DFT results

Within DFT (PBEsol), cubic CrHg<sub>6</sub> (Fm-3m) is found to have a unit-cell edge length a of 8.588 Å, a mass density of 13.17 g/cm^3 and a mean nearest-neighbor separation of 3.036 Å.

Within DFT (PBEsol), tetragonal Mg<sub>4</sub>ZnO<sub>5</sub> (I4/m) ((001) biaxial strain, ε = +2%) is found to have a unit-cell edge length a of 6.812 Å, a cell parameter along the c axis of 4.163 Å, a mass density of 4.171 g/cm^3, a mean nearest-neighbor separation of 2.082 Å, a minimum first-shell distance around Zn of 2.081 Å and a longest Zn–neighbour distance in the first coordination sphere of 2.189 Å.

Within DFT (PBEsol), trigonal Hf<sub>4</sub>ZrTa<sub>5</sub>Si<sub>6</sub> (P3) ((0001) biaxial strain, ε = +3.6%) is found to have a unit-cell edge length a of 7.951 Å, a cell parameter along the c axis of 5.245 Å, a mass density of 10.86 g/cm^3, a mean nearest-neighbor separation of 2.696 Å, a minimum first-shell distance around Ta of 2.616 Å and a longest Ta–neighbour distance in the first coordination sphere of 2.869 Å.

monoclinic YScIn<sub>2</sub>N<sub>4</sub> (P2/m) (+1% axial strain in the [100] direction) was studied in DFT (PBEsol), where its unit-cell edge length a equals 5.646 Å, its b lattice parameter equals 3.318 Å, its cell parameter along the c axis equals 5.764 Å, its mass density equals 6.889 g/cm^3, its mean nearest-neighbor separation equals 2.304 Å and its minimum first-shell distance around Y equals 2.336 Å.

trigonal ZnSiN<sub>2</sub> (P3m1) (-1.6% axial strain in the [1-100] direction) was studied in DFT (PBEsol), where its unit-cell edge length a equals 3.012 Å, its cell parameter along the c axis equals 5.222 Å, its mass density equals 4.864 g/cm^3, its mean nearest-neighbor separation equals 1.774 Å, its minimum first-shell distance around Zn equals 1.933 Å and its longest Zn–neighbour distance in the first coordination sphere equals 2.080 Å.

Within DFT (PBE), orthorhombic PdNiSi<sub>2</sub> (Pmc2<sub>1</sub>) is found to have a unit-cell edge length a of 3.396 Å, a b lattice parameter of 5.931 Å, a cell parameter along the c axis of 5.411 Å, a mass density of 6.744 g/cm^3 and a mean nearest-neighbor separation of 2.349 Å.

Within PBE+D3(BJ), monoclinic Pt<sub>4</sub>S<sub>3</sub>Se<sub>3</sub>Te<sub>2</sub> (Pm) is found to have a unit-cell edge length a of 4.866 Å, a b lattice parameter of 3.768 Å, a cell parameter along the c axis of 13.06 Å, a mass density of 9.489 g/cm^3, a mean nearest-neighbor separation of 2.490 Å and a conventional-cell β of 90.42 deg.

A nanosheet of In<sub>3</sub>GaSe<sub>4</sub> (in-plane uniaxial ε = +4.8%, ⊥ shortest lattice translation) was studied in DFT (PBE), where its unit-cell edge length a equals 3.960 Å, its b lattice parameter equals 7.277 Å, its mean nearest-neighbor separation equals 2.625 Å, its geometric thickness (center to center of the outermost atoms) equals 5.266 Å, its minimum first-shell distance around Se equals 2.547 Å and its longest Se–neighbour distance in the first coordination sphere equals 2.760 Å.

Measurements on unstrained Ba2TiSi2O8 (fresnoite, P4bm) find a density of 4.43 g/cm³. Measurements on unstrained Ba2TiSi2O8 (fresnoite, tetragonal, P4bm) find a = 8.521, c = 5.21 Å (single crystal). Within r2SCAN meta-GGA, tetragonal Ba<sub>2</sub>TiSi<sub>2</sub>O<sub>8</sub> (P4bm) ((001) biaxial strain, ε = +3%) is found to have a unit-cell edge length a of 8.808 Å, a cell parameter along the c axis of 5.057 Å, a mass density of 4.289 g/cm^3, a mean nearest-neighbor separation of 1.803 Å, a minimum first-shell distance around Ti of 1.687 Å and a longest Ti–neighbour distance in the first coordination sphere of 1.687 Å.

Within DFT (PBE), orthorhombic Ag<sub>2</sub>Au<sub>2</sub>TeSe (Amm2) is found to have a unit-cell edge length a of 8.077 Å, a b lattice parameter of 4.617 Å, a cell parameter along the c axis of 8.449 Å, a mass density of 8.604 g/cm^3 and a mean nearest-neighbor separation of 2.600 Å.

Within DFT (PBEsol), PdCo (R-3m) (remark: not the ground state) is found to have a unit-cell edge length a of 2.644 Å, a cell parameter along the c axis of 12.62 Å, a mass density of 10.78 g/cm^3 and a mean nearest-neighbor separation of 2.600 Å.

When unstrained YCu4Al8 (Mn12Th type, I4/mmm) is measured, a = 8.748, c = 5.146 Å. tetragonal YCu<sub>4</sub>Al<sub>8</sub> (I4/mmm) ((001) biaxial strain, ε = +1.5%) was studied in DFT (PBEsol), where its unit-cell edge length a equals 8.861 Å, its cell parameter along the c axis equals 5.051 Å, its mass density equals 4.680 g/cm^3, its mean nearest-neighbor separation equals 2.632 Å, its minimum first-shell distance around Y equals 3.084 Å and its longest Y–neighbour distance in the first coordination sphere equals 3.378 Å.

Nb5MoN6 (P-6m2) was studied in DFT (PBEsol), where its unit-cell edge length a equals 2.926 Å, its cell parameter along the c axis equals 17.04 Å, its mass density equals 8.474 g/cm^3, its mean nearest-neighbor separation equals 2.201 Å, its minimum first-shell distance around N equals 2.175 Å and its longest N–neighbour distance in the first coordination sphere equals 2.217 Å.

When RuAl (Pm-3m) is measured, a = 2.992 Å (diffraction) and the density is 7.95 g/cm³ (B2). Within DFT (PBE), B2 RuAl is found to have a unit-cell edge length a of 3.004 Å, a mass density of 7.846 g/cm^3, a mean nearest-neighbor separation of 2.601 Å, a minimum first-shell distance around Ru of 2.601 Å and a longest Ru–neighbour distance in the first coordination sphere of 2.601 Å.

orthorhombic WMo<sub>2</sub>Si<sub>6</sub> (C222) ((001) biaxial strain, ε = -3%) was studied in DFT (PBE), where its unit-cell edge length a equals 4.482 Å, its b lattice parameter equals 7.756 Å, its cell parameter along the c axis equals 6.757 Å, its mass density equals 7.695 g/cm^3, its mean nearest-neighbor separation equals 2.558 Å and its minimum first-shell distance around Mo equals 2.575 Å.

Measurements on Ti (P63/mmc) find a = 2.95, c = 4.69 Å (hcp, 293 K, derived from rounded cell volume and c/a) and a density of 4540 kg/m³, or 4.54 g/cm³ (at STP). alpha-Ti (P63/mmc) was studied in DFT (PBE), where its unit-cell edge length a equals 2.939 Å, its cell parameter along the c axis equals 4.651 Å, its mass density equals 4.570 g/cm^3, its mean nearest-neighbor separation equals 2.879 Å, its minimum first-shell distance around Ti equals 2.879 Å and its longest Ti–neighbour distance in the first coordination sphere equals 2.939 Å.

orthorhombic NbWO<sub>5</sub> (Amm2) ((001) biaxial strain, ε = +1.2%) was studied in DFT (PBEsol), where its unit-cell edge length a equals 3.872 Å, its b lattice parameter equals 3.853 Å, its cell parameter along the c axis equals 12.82 Å, its mass density equals 6.195 g/cm^3, its mean nearest-neighbor separation equals 1.924 Å and its minimum first-shell distance around Nb equals 1.898 Å.

hexagonal TaMoS<sub>4</sub> (P-6m2) ((0001) biaxial strain, ε = +1.5%) was studied in rev-vdW-DF2, where its unit-cell edge length a equals 3.295 Å, its cell parameter along the c axis equals 12.18 Å, its mass density equals 5.875 g/cm^3, its mean nearest-neighbor separation equals 2.455 Å, its minimum first-shell distance around Ta equals 2.470 Å and its longest Ta–neighbour distance in the first coordination sphere equals 2.470 Å.

Measurements on PtSn4 (Ccce) find a = 6.418, b = 11.366, c = 6.384 Å (orthorhombic PtSn4, Ccce setting, diffraction refinement, on the paper's own axes). orthorhombic PtSn<sub>4</sub> (Ccce) was studied in DFT (PBEsol), where its unit-cell edge length a equals 6.425 Å, its b lattice parameter equals 11.37 Å, its cell parameter along the c axis equals 6.420 Å, its mass density equals 9.492 g/cm^3, its mean nearest-neighbor separation equals 2.787 Å and its minimum first-shell distance around Sn equals 2.787 Å.

MgZn2Te3 (P3m1) (+1.6% biaxial strain in the (11-20) plane) was studied in r2SCAN meta-GGA, where its unit-cell edge length a equals 4.432 Å, its cell parameter along the c axis equals 22.06 Å, its mass density equals 4.827 g/cm^3, its mean nearest-neighbor separation equals 2.691 Å, its minimum first-shell distance around Mg equals 2.756 Å and its longest Mg–neighbour distance in the first coordination sphere equals 2.837 Å.

SnSi6C7 (R3m) was studied in DFT (PBEsol), where its unit-cell edge length a equals 3.149 Å, its cell parameter along the c axis equals 54.29 Å, its mass density equals 3.968 g/cm^3, its mean nearest-neighbor separation equals 1.895 Å, its minimum first-shell distance around Si equals 1.841 Å and its longest Si–neighbour distance in the first coordination sphere equals 1.922 Å.

Within DFT (PBE), monoclinic SnSi<sub>3</sub>O<sub>8</sub> (C2/m) (-1% axial strain in the [010] direction) is found to have a unit-cell edge length a of 8.699 Å, a b lattice parameter of 5.649 Å, a cell parameter along the c axis of 4.417 Å, a mass density of 5.066 g/cm^3, a mean nearest-neighbor separation of 1.808 Å and a minimum first-shell distance around Sn of 2.007 Å.

Within r2SCAN meta-GGA, orthorhombic Sn<sub>2</sub>Si<sub>3</sub>Ge<sub>5</sub> (Imm2) (+3% axial strain in the [010] direction) is found to have a unit-cell edge length a of 4.067 Å, a b lattice parameter of 20.96 Å, a cell parameter along the c axis of 5.719 Å, a mass density of 4.665 g/cm^3, a mean nearest-neighbor separation of 2.467 Å and a minimum first-shell distance around Si of 2.430 Å.

triclinic La<sub>3</sub>Y<sub>3</sub>TaNbO<sub>14</sub> (P1) ((001) biaxial strain, ε = +0.8%) was studied in DFT (PBEsol), where its unit-cell edge length a equals 6.552 Å, its b lattice parameter equals 6.572 Å, its cell parameter along the c axis equals 7.570 Å, its mass density equals 6.423 g/cm^3, its mean nearest-neighbor separation equals 2.103 Å and its minimum first-shell distance around O equals 1.949 Å.

Within DFT (PBE), orthorhombic Ga<sub>3</sub>AlP<sub>2</sub>As<sub>2</sub> (Amm2) is found to have a unit-cell edge length a of 3.976 Å, a b lattice parameter of 7.950 Å, a cell parameter along the c axis of 11.25 Å, a mass density of 4.185 g/cm^3 and a mean nearest-neighbor separation of 2.418 Å.

tetragonal InGa<sub>4</sub> (P4/nbm) was studied in DFT (PBEsol) (remark: doubtful), where its unit-cell edge length a equals 5.638 Å.

Experimentally, Te (hexagonal-rhombohedral, metallic, P3121) at ambient pressure has a density of 6.24 g/cm³. cubic Te (Pm-3m) (pressure: 3 GPa) was studied in DFT (PBEsol), where its unit-cell edge length a equals 3.104 Å, its mass density equals 7.087 g/cm^3, its mean nearest-neighbor separation equals 3.104 Å, its minimum first-shell distance around Te equals 3.104 Å, its longest Te–neighbour distance in the first coordination sphere equals 3.104 Å and its change in cell volume equals -4.454 %.

Experimentally, TiCu (P4/nmm) has a = 3.118, c = 5.921 Å (θ-CuTi). Experimentally, TiCu (amorphous) has a density of 6.25 g/cm³. Within DFT (PBE), γ-TiCu is found to have a unit-cell edge length a of 3.123 Å, a cell parameter along the c axis of 5.926 Å, a mass density of 6.402 g/cm^3, a mean nearest-neighbor separation of 2.606 Å, a minimum first-shell distance around Cu of 2.568 Å and a longest Cu–neighbour distance in the first coordination sphere of 3.161 Å.

Within DFT (PBE), AuZn2Sn2 (Ccc2) (-0.75% uniaxial strain along [010]) is found to have a unit-cell edge length a of 6.098 Å, a b lattice parameter of 11.81 Å, a cell parameter along the c axis of 6.119 Å, a mass density of 8.520 g/cm^3, a mean nearest-neighbor separation of 2.738 Å and a minimum first-shell distance around Au of 2.703 Å.

Hf4CoIr3Sb4 (P-43m) (+1.5% uniaxial strain along [111]) was studied in r2SCAN meta-GGA, where its unit-cell edge length a equals 6.246 Å, its mass density equals 12.52 g/cm^3, its mean nearest-neighbor separation equals 2.664 Å, its minimum first-shell distance around Ir equals 2.704 Å, its longest Ir–neighbour distance in the first coordination sphere equals 2.748 Å and its ⟨ε<sub>⊥</sub>⟩ equals -0.420 %.

Within r2SCAN meta-GGA, monoclinic Ga<sub>5</sub>PAs<sub>4</sub> (Cm) is found to have a unit-cell edge length a of 13.18 Å, a b lattice parameter of 3.978 Å, a cell parameter along the c axis of 9.737 Å, a mass density of 5.077 g/cm^3, a mean nearest-neighbor separation of 2.417 Å and a conventional-cell β of 119.5 deg.

tetragonal LiSr<sub>2</sub>LaTi<sub>4</sub>O<sub>12</sub> (I4/mmm) was studied in DFT-LDA, where its unit-cell edge length a equals 5.435 Å, its cell parameter along the c axis equals 15.37 Å, its mass density equals 5.155 g/cm^3 and its mean nearest-neighbor separation equals 2.075 Å.